Crystal  Space group  Case  Method  Remark  Atomic volume [Å³ per atom]  experiment
Al2O3  #160  (0001) biaxial strain, ε = -2%  PBE  -  9.1  unstrained Al2O3 (R-3c): volume 8.47 Å³/atom (diffraction)
ordered Ta0.5Nb0.5C  #12  R-3m ordered phase  PET-MAD-S 1.6 (machine-learned potential)  -  11.2  -
layered LiTiO2  R-3m  +1.6% uniaxial strain along [1-100]  PET-MAD-S 1.6 (machine-learned potential)  -  9.0  -
Na2KScF6  Fm-3m  -  PET-MAD-S 1.6 (machine-learned potential)  -  17.4  -
ordered Cd0.2Zn0.8Se  #119  ε_[110] = +1.6%, uniaxial  Stillinger-Weber (force field)  -  23.8  -
hexagonal diamond Si  -  ε_[1-100] = -1%, uniaxial  PW91  -  20.3  unstrained Si (Fd-3m): volume 20.02 Å³/atom (298 K, diffraction)
Al4PAs3  Cm  -  PW91  -  23.1  -
LiAgSe  #129  (001) biaxial strain, ε = +1%  revTPSS  -  17.7  -
ordered Ge1.5Sn1.5N4  #174  -  PET-MAD-S 1.6 (machine-learned potential)  -  14.3  -
ordered Hf0.25Zr0.75O2  #25  ε_[001] = +2.4%, uniaxial  PET-OMAD-S+D3(BJ) (machine-learned potential)  -  11.0  -
hcp Cu  P63/mmc  -  PBE  -  12.0  Cu (Fm-3m): volume 11.79 Å³/atom (293 K, diffraction)
InTaAs2Cl2  Pm  +1.6% biaxial strain in the (001) plane  PBE+D3(BJ)  -  26.3  -
Ni4SnAs10  #160  -  PBE  -  20.5  -
ZrSiC2  #160  -  BLYP  -  13.9  -
ordered Cd0.5Hg0.5Te  #187  pressurized to 0.5 GPa  LDA  -  32.2  -
InGa2N3  #156  -  PBEsol  -  12.7  -
KNbO3  #99  ε_[110] = -1.5%, uniaxial  PBEsol  -  12.7  unstrained KNbO3 (P4mm): volume 12.98 Å³/atom (diffraction)
ordered Sc0.5Al0.5N  #156  pressurized to 3 GPa  LDA  -  11.7  -
V5MoN6  #187  -  r²SCAN  -  8.8  -
HfTaN  Pm  Pm order with 50% unlike pairs  MACE-MPA-0 (machine-learned potential)  -  14.4  -
cubic SrRuO3  Pm-3m  -  PBEsol  not the ground state  12.0  SrRuO3 (Pnma): volume 12.08 Å³/atom (diffraction)
InAlPAs  Pmm2  +1.2% biaxial strain in the (001) plane  PET-MAD-S 1.6+D3(BJ) (machine-learned potential)  -  24.1  -
Nb2SnO6  #164  pressurized to 4 GPa  PET-MAD-S 1.6 (machine-learned potential)  -  11.1  Nb2SnO6 (C2/c) at ambient pressure: volume 12.87 Å³/atom (diffraction)
Cs2CuInBr6  I4/mmm  -  PBE  -  34.9  -